First-principles data

formula, space group, system, experimental value, theory, result
MgCd2S3, P3m1, "-3% biaxial strain parallel to (0001), zero out-of-plane strain", -, r2SCAN+D3(BJ)-ATM, ε∞ (isotropic average) 4.816; orientationally averaged refractive index in the long-wavelength limit 2.194; ne − no 0.023
Fe9Ge, C2/m, at 20 GPa, -, DFT-LDA, net magnetic moment μ 1.82 μB/atom
In2PSb, R3m, at 1.5 GPa, -, r2SCAN+SOC, volume 29.5 A^3/atom
Cs2HgIBr3, Immm, -, -, RS-DDH, calculated energy band gap 2.08 eV
NbP, I41md, -, "C11 350 GPa (tetragonal non-centrosymmetric, single crystal, 77 K, ultrasound pulse-echo)", r²SCAN, DOS near EF (about ±0.4 eV) 0.226 states/eV per atom; G_VRH 116.0 GPa; isotropic Young's modulus in the Voigt–Reuss–Hill (VRH) scheme 290.6 GPa; single-crystal elastic constant C11 348.2 GPa; single-crystal elastic constant C12 151.7 GPa; single-crystal elastic constant C13 124.9 GPa
monoclinic WO3, P21/c, -, volume 13.24 Å³/atom (diffraction), PET-MAD-S 1.6 (machine-learned potential), volume 13.5 A^3/atom
ZrSn2S5Se, P3m1, on the lattice of TiSn2S5Se, -, HSEsol, calculated energy band gap 0.83 eV
Co2AgSn4, R-3m, -, -, BLYP, ΔHf 0.20 eV atom⁻¹